Calculated properties

crystal  space group  case  functional  result  lab value
zinc-blende GaSb  F-43m  -  PBE+D3(BJ)  Voigt–Reuss–Hill shear modulus 29.66 GPa; Young's modulus (Voigt–Reuss–Hill average) 74.23 GPa; C11 77.42 GPa; C12 35.86 GPa; C44 37.66 GPa; Voigt-Reuss-Hill Poisson ratio ν_VRH 0.251  shear modulus = 34.2 GPa (isotropic average of measured elastic constants), Young's modulus = 85 GPa (polycrystal, 298 K), C11 = 88.5 GPa (single crystal, 298 K, adiabatic), C12 = 40.33 GPa (298 K, ultrasonic wave velocities), C44 = 43.3 GPa (zincblende, single crystal), Poisson's ratio = 0.31 (zincblende)
Pb3SeTe2  P-6m2  -  PBE  Voigt–Reuss–Hill shear modulus 18.43 GPa; Young's modulus (Voigt–Reuss–Hill average) 48.33 GPa; C11 57.74 GPa; C12 32.04 GPa; C13 32.41 GPa; C33 78.87 GPa  -
zinc oxide  -  -  MACE-MPA-0+D3(BJ) (machine-learned potential)  Voigt–Reuss–Hill shear modulus 38.96 GPa; Young's modulus (Voigt–Reuss–Hill average) 107.0 GPa; C11 198.2 GPa; C12 122.5 GPa; C13 104.1 GPa; C33 210.3 GPa  shear modulus = 45.6 GPa (polycrystal, 298 K, density 5700 kg/m3, read from graph), Young's modulus = 123.5 GPa (ceramic, pore-free), C11 = 207 GPa (300 K), C12 = 117.7 GPa (300 K), C13 = 105.1 GPa (single crystal, 300 K), C33 = 209 GPa (hexagonal 6 mm, single crystal, 298 K)
GeSi9C2  Cm  -  PET-OMAD-S (machine-learned potential)  Voigt–Reuss–Hill shear modulus 63.36 GPa; Young's modulus (Voigt–Reuss–Hill average) 158.8 GPa; Voigt-Reuss-Hill Poisson ratio ν_VRH 0.253; H_V (empirical estimate) 9.568 GPa; longitudinal acoustic velocity (polycrystalline average) 8.065 km s⁻¹; v_t (polycrystal) 4.636 km s⁻¹  -
Sn8AuPd  C222  -  SevenNet-0 (machine-learned potential)  Voigt–Reuss–Hill shear modulus 7.83 GPa; Young's modulus (Voigt–Reuss–Hill average) 22.30 GPa; Voigt-Reuss-Hill Poisson ratio ν_VRH 0.425; longitudinal acoustic velocity (polycrystalline average) 2.713 km s⁻¹; v_t (polycrystal) 0.982 km s⁻¹; elastic-constant Debye temperature T_D 112.6 K  -
Ga4P2AsSb  Amm2  in the In4P2AsSb lattice  GFN1-xTB (tight binding)  Voigt–Reuss–Hill shear modulus 23.96 GPa; Young's modulus (Voigt–Reuss–Hill average) 55.58 GPa; Voigt-Reuss-Hill Poisson ratio ν_VRH 0.160; longitudinal acoustic velocity (polycrystalline average) 3.898 km s⁻¹; v_t (polycrystal) 2.481 km s⁻¹; elastic-constant Debye temperature T_D 265.4 K  -
BAlSb2  P-4m2  -  revPBE+D3(BJ)  Voigt–Reuss–Hill shear modulus 46.12 GPa; Young's modulus (Voigt–Reuss–Hill average) 114.6 GPa; C11 143.6 GPa; C12 22.21 GPa; C13 50.19 GPa; C33 137.9 GPa  -
Fe2CoPt2  I4mm  -  PET-OMat-S (machine-learned potential)  Voigt–Reuss–Hill shear modulus 65.81 GPa; Young's modulus (Voigt–Reuss–Hill average) 177.0 GPa; C11 263.0 GPa; C12 125.4 GPa; C13 177.8 GPa; C33 229.8 GPa  -
cubic GeTe  Fm-3m  -  PBE  Voigt–Reuss–Hill shear modulus 42.15 GPa; Young's modulus (Voigt–Reuss–Hill average) 98.62 GPa; C11 151.5 GPa; C12 -1.09 GPa; C44 27.70 GPa  GeTe (R3m): shear modulus = 20 GPa (resonant ultrasound spectroscopy at room temperature), Young's modulus = 50.9 GPa (resonant ultrasound spectroscopy at room temperature)
L12 Ag3Mg  -  -  PET-OMat-S (machine-learned potential)  Voigt–Reuss–Hill shear modulus 25.99 GPa; Young's modulus (Voigt–Reuss–Hill average) 69.88 GPa; C11 94.33 GPa; C12 64.98 GPa; C44 38.10 GPa  -
NiCoFe2  Cmmm  -  EAM (force field)  Voigt–Reuss–Hill shear modulus 46.39 GPa; Young's modulus (Voigt–Reuss–Hill average) 125.4 GPa; Voigt-Reuss-Hill Poisson ratio ν_VRH 0.352; longitudinal acoustic velocity (polycrystalline average) 4.924 km s⁻¹; v_t (polycrystal) 2.353 km s⁻¹; elastic-constant Debye temperature T_D 350.5 K  -
Mg3GaAs  Pm-3m  -  PET-MAD-S 1.6 (machine-learned potential)  Voigt–Reuss–Hill shear modulus 15.07 GPa; Young's modulus (Voigt–Reuss–Hill average) 39.87 GPa; C11 87.33 GPa; C12 12.69 GPa; C44 7.33 GPa; Voigt-Reuss-Hill Poisson ratio ν_VRH 0.323  -